tetragonal Rb2SF4Cl2 (I4/m) by PBEsol+D3(BJ) -> directional harmonic mean hole mass ⟨1/mh*⟩⁻¹ 2.166 m_e
orthorhombic NbRuIrCo (Pmmm) by HSE06 hybrid DFT -> B0 305 GPa
orthorhombic OsIr3 (Cmmm) by BEEF-vdW -> electronic density of states near the Fermi level (within about 0.2 eV) 0.910 states/eV per atom, average electron speed at the Fermi level 6.259 10⁵ m/s
tetragonal TaWGeSi3 (P4mm), +0.8% biaxial strain in the (100) plane by PET-MAD-S 1.6 (machine-learned potential) -> lowest zone-center optical phonon frequency (negative if imaginary) 128.7 cm-1
rhombohedral Fe2AlGa3O8 (R-3m) by MACE-MPA-0 (machine-learned potential) (remark: not the ground state) -> shear modulus (VRH average) 54.86 GPa, VRH Young's modulus 148.4 GPa, elastic modulus C11 260.9 GPa, elastic modulus C12 135.1 GPa, elastic modulus C13 109.4 GPa, elastic modulus C33 283.7 GPa
orthorhombic NbWSnP (Imm2) by r2SCAN meta-GGA -> mass per unit volume 9.955 g/cm^3, average distance from each atom to its closest neighbor 2.542 angstrom, a-axis length 3.375 angstrom, b 3.583 angstrom, unit-cell parameter c 11.77 angstrom, Sn-site bond length averaged over the 6 nearest neighbours 2.758 angstrom
tetragonal Sr2InO3F (P4/nmm) by DFT (PBEsol) -> average electron effective mass 0.35 m_e
hexagonal LiBeN (P63/mmc) by DFT-LDA -> calculated minimum direct band gap 3.947 eV
orthorhombic Li3AlP2 (Ibam) by HSE06 hybrid DFT (remark: without LO-TO splitting) -> highest phonon wavenumber at q = 0 (without LO–TO splitting) 521 cm-1
WPdPt (Cmcm) by DFT-LDA -> electronic density of states near the Fermi level (within about 0.2 eV) 0.607 states/eV per atom
orthorhombic distrontium cuprate (Immm), +2% uniaxial strain along [001] by WC -> calculated Eg 0.00 eV; vs measured: unstrained Sr2CuO3 (single-chain cuprate, Immm): band gap = 1.5 eV
CaRu2SiGe (I4mm) by r2SCAN meta-GGA -> atomic volume 17.4 Å^3/atom
tetragonal bismuthyl bromide (P4/nmm) by r2SCAN meta-GGA -> atomic volume 21.9 Å^3/atom; vs measured: volume = 20.64 Å³/atom (diffraction)
tetragonal InY4Ga3 (P4/mmm) by r2SCAN meta-GGA -> bulk resistivity at room temperature 27.7 uOhm cm
tetragonal NaInF2Cl2 (P4/mmm) by r2SCAN meta-GGA -> calculated Eg 3.77 eV
tetragonal Ti2ZrNi4Sb4 (I-42m), +3% shear strain between [100] and [001] by DFT (PBEsol) (remark: without LO-TO splitting) -> highest phonon wavenumber at q = 0 (without LO–TO splitting) 280 cm-1
tetragonal CoNi8 (I4/mmm) by PET-OMat-S (machine-learned potential) -> atomic volume 10.8 Å^3/atom
tetragonal ZrNb2Pt (P42/mmc) by DFT-LDA -> formation energy -0.48 eV per atom
trigonal Ti2SiO6 (P-31m) by DFT (PBEsol) -> formation energy -2.87 eV per atom
orthorhombic lutetium monosilicide (Cmcm) by MS-B86bl -> atomic volume 19.9 Å^3/atom
orthorhombic dipotassium ditelluride (Pbam), -1.6% biaxial strain in the (001) plane by r2SCAN meta-GGA -> a-axis length 5.534 angstrom, b 10.65 angstrom, unit-cell parameter c 4.775 angstrom, mass per unit volume 3.935 g/cm^3, average distance from each atom to its closest neighbor 3.143 angstrom, shortest Te–neighbor distance in the first coordination shell 2.854 angstrom
monoclinic HfMoGe4 (C2/m) by HSE06 hybrid DFT -> calculated Eg 0.00 eV
hexagonal Ta3W2N5 (P-6m2), on the lattice of Ta3Nb2N5 by DFT (PBEsol) -> average distance from each atom to its closest neighbor 2.214 angstrom, W-site bond length averaged over the 6 nearest neighbours 2.204 angstrom
tetragonal BeHg3S4 (I-42m), -0.5% biaxial strain in the (001) plane by evGW0@r2SCAN -> calculated minimum direct band gap 1.377 eV
β-tungsten monoboride, -2.4% uniaxial strain along [010] by HSE06 hybrid DFT (remark: without LO-TO splitting) -> highest phonon wavenumber at q = 0 (without LO–TO splitting) 652 cm-1
rhombohedral KNa2LaI6 (R3), +1.5% biaxial strain in the (0001) plane, other dimensions held by PBE0 -> calculated minimum direct band gap 5.349 eV
rhombohedral BaVF6 (R-3m) by r2SCAN meta-GGA -> a-axis length 7.401 angstrom, unit-cell parameter c 7.108 angstrom, mass per unit volume 4.466 g/cm^3, average distance from each atom to its closest neighbor 1.961 angstrom
cubic Hg3Te2I2 (I213) by vdW-DF-cx -> calculated minimum direct band gap 1.505 eV; vs measured: Hg3Te2I2 (monoclinic, C2/c): band gap = 2.1 eV
hexagonal VZr2 (P6/mmm) by r2SCAN meta-GGA -> electronic density of states near the Fermi level (within about 0.2 eV) 0.773 states/eV per atom, average electron speed at the Fermi level 3.143 10⁵ m/s, spin polarization near EF 40.60 %, maximum atom-resolved spin moment 2.056 μB
orthorhombic ZrPd6Pt2 (Immm) by r2SCAN+SOC -> atomic volume 15.5 Å^3/atom
tetragonal MgTiCuIn (P4mm) by vdW-DF -> atomic volume 18.7 Å^3/atom
Zr2AgAl (P4/mmm), +0.5% uniaxial strain along [110] by PET-OMAD-S (machine-learned potential) (remark: without LO-TO splitting) -> highest phonon wavenumber at q = 0 (without LO–TO splitting) 315 cm-1